First-principles data

Within BLYP, cubic BaFeO3 [Pm-3m, no. 221] (FM) is found to have a volume of 13.0 Å³ per atom. When BaFeO3 (R3m) is measured, the volume is 13.08 Å³/atom (293 K, diffraction). Ni3Ag3GaBi intermetallic [Pmm2, no. 25] was studied in PET-OMat-S (machine-learned potential), where its lowest optical phonon at the zone centre (negative if imaginary) equals 49.74 cm⁻¹. Within GLLB-SC, H2O [P4_2nm, no. 102] is found to have an electron effective mass of 0.50 electron masses. Within r2SCAN meta-GGA, Ge2ZrNbO6 [Amm2, no. 38] is found to have a volume of 13.8 Å³ per atom. Within PBE+D3(BJ), AuInI4 [P-3m1] is found to have a volume of 33.4 Å³ per atom. Within r2SCAN meta-GGA, the thorium silicide ThSi [P6_3/mmc, no. 194] (+1.5% [0001] uniaxial strain) is found to have a volume of 34.2 Å³ per atom. Experimentally, unstrained ThSi (Pnma) has a volume of 24.08 Å³/atom (diffraction). the hafnium vanadium silicide HfVSi4 [Amm2, no. 38] (at a pressure of 10 GPa) was studied in DFT (PBEsol), where its density of states within about 0.2 eV of the Fermi level equals 0.555 states/eV per atom. wurtzite CdO was studied in PET-OMat-S (machine-learned potential), where its lowest optical phonon at the zone centre (negative if imaginary) equals 65.25 cm⁻¹. TiS3 [P21/m] (+0.75% biaxial strain in the (001) plane) was studied in PBE+D3(BJ), where its volume equals 18.0 Å³ per atom. When unstrained TiS3 (P21/m) is measured, the volume is 18.12 Å³/atom (293 K, diffraction). Within HSE06 hybrid DFT, PbGaGeH [P3m1, no. 156] is found to have a calculated band gap of 0.00 eV. ordered PbS0.375Se0.625 [C2/m, no. 12] was studied in PW91, where its formation energy equals -0.64 eV per atom. KO3Br [R3m] (+1.6% uniaxial strain along [1-100]) was studied in PET-OMat-S (machine-learned potential), where its volume equals 19.0 Å³ per atom. When unstrained KO3Br (R3m) is measured, the volume is 16.95 Å³/atom (diffraction). the indium gallium phosphide In2GaP3 [P3m1, no. 156] ((0001) biaxial strain, ε_∥ = +2%, ε_⊥ = 0) was studied in DFT (PBE), where its calculated band gap equals 0.29 eV. ordered Ge0.5Si2.5N4 [I-4, no. 82] (+3% isotropic strain within the (001) plane) was studied in DFT (PBEsol), where its calculated smallest direct gap equals 3.512 eV. Li2CaSiO4 [I-42m] (at 2.5 GPa) was studied in DFT (PBEsol) (remark: doubtful), where its hole mass (harmonic mean over directions) equals 2.016 m_e. the samarium platinum silicide SmPtSi3 [I4mm, no. 107] was studied in DFT (PBE), where its lattice constant a equals 4.305 Å, its lattice constant c equals 9.733 Å, its density equals 7.913 g/cm³, its mean distance to the nearest neighbour equals 2.560 Å, its shortest distance from Sm to its first shell of neighbours equals 3.150 Å and its longest distance from Sm to its first shell of neighbours equals 3.405 Å.